{"formula": "tungsten sulfoselenide", "sg": "P-3m1", "xc": "HSE06", "calculated lowest direct bandgap [eV]": 2.15, "expt.": "WSeS (alloy, P63/mmc): optical gap = 1.77 eV (1 layer, micro-photoluminescence peak)"}
{"formula": "BaCu2O2", "sg": "I41/amd", "xc": "r2SCAN", "formation energy from the elements [eV/atom]": -1.50}
{"formula": "Sc5Al", "sg": "Cmmm", "xc": "r2SCAN", "bulk modulus B_0 [GPa]": 62}
{"formula": "Sr3Ta2O8", "sg": "R-3m", "xc": "HSE06", "calculated lowest direct bandgap [eV]": 5.74, "calculated density [g/cm³]": 6.05, "energy relative to the most stable decomposition products [meV atom⁻¹]": 86}